Simulation summary

Formula & Symmetry & System & lab value & Theory & Remark & Result \\
\hline
Ga$_3$N$_2$P & P3m1 & +2.4% biaxial strain in the (0001) plane & - & MS2 & - & theoretical band gap 0.00 eV \\
Fe6Co & C2/m & +0.8% biaxial strain in the (001) plane & - & DFT (PBE) & - & distance from iron to the furthest atom in its first coordination sphere 2.494 Å; (001) out-of-plane strain -0.545 % \\
NiCoSe$_2$ & P$\bar{3}$m1 & +2% biaxial strain in the (0001) plane, other dimensions held & - & DFT (PBEsol) & - & mean distance to the closest neighbouring atom 2.462 Å; shortest Co–X distance (X in the first shell) 2.444 Å; distance from cobalt to the furthest atom in its first coordination sphere 2.542 Å \\
magnesite (magnesium carbonate) & - & +2% biaxial strain in the (0001) plane & - & optB88-vdW & - & lowest zone-center optical phonon frequency (negative if imaginary) 210.9 cm⁻¹ \\
MoSnSe$_4$ & P3m1 & - & - & DFT-LDA & doubtful & DOS within ~0.2 eV of E$_F$ 0.299 states/eV per atom \\
CSi$_{11}$ & P3m1 & - & - & DFT (PBEsol) & - & bulk modulus B 99 GPa \\
VInC$_2$ & P3m1 & +2% uniaxial strain along [0001] & - & DFT (PBE) & - & lattice parameter along the a axis 3.491 Å; unit cell dimension c 10.75 Å; mass density 5.554 g/cm^3; mean distance to the closest neighbouring atom 2.001 Å; shortest C–X distance (X in the first shell) 1.830 Å; distance from carbon to the furthest atom in its first coordination sphere 2.231 Å \\
titanium orthosilicate & Fmmm & - & - & rigid-ion Morse (force field) & without LO-TO splitting & ω$_{max}$(Γ) 1025 cm⁻¹ \\
RuPtNiSi6 & P3m1 & - & - & PET-OMat-S (machine-learned potential) & - & G$_{VRH}$ 32.36 GPa; E$_{VRH}$ 90.45 GPa; C11 188.2 GPa; C12 116.6 GPa; C13 129.2 GPa; C33 200.2 GPa \\
tetragonal perovskite barium metatitanate & - & -0.5% uniaxial strain along [001] & unstrained BaTiO3 (P4mm): highest zone-centre phonon = 515 cm⁻¹ (single crystal, Raman) & DFT (PBE) & without LO-TO splitting & ω$_{max}$(Γ) 551 cm⁻¹ \\
Sn$_2$Fe$_5$MnGe$_2$ & Cm & +3% uniaxial strain along [100], other dimensions held & - & PBE+rVV10L & - & DOS within ~0.2 eV of E$_F$ 0.594 states/eV per atom; spin polarization ratio near the Fermi energy -5.95 %; maximum atom-resolved spin moment 2.224 μ_B \\
TiWO$_4$ & I$\bar{4}$m2 & - & - & PBEsol+U & - & mean atomic volume 11.0 Å3/atom \\
Ni$_5$PdCoFe$_7$ & P4mm & -1% biaxial strain in the (001) plane & - & MACE-MPA-0 (machine-learned potential) & - & mean atomic volume 11.7 Å3/atom \\
K2Au3 & Immm & - & volume = 27.04 Å³/atom (diffraction) & PET-MAD-S 1.6 (machine-learned potential) & - & mean atomic volume 27.3 Å3/atom \\
TiSiSb2O & Cm & - & - & DFT (PBEsol) & - & mass density 5.345 g/cm^3; mean distance to the closest neighbouring atom 2.092 Å; lattice parameter along the a axis 5.777 Å; cell parameter along the b axis 5.299 Å; unit cell dimension c 7.318 Å; angle β between the conventional lattice vectors a and c 111.5 degrees \\
tetragonal zirconium oxide sulfide & P4/nmm & -1.5% biaxial strain in the (001) plane & - & HSE06@PBE & - & theoretical minimum direct band gap 1.763 eV \\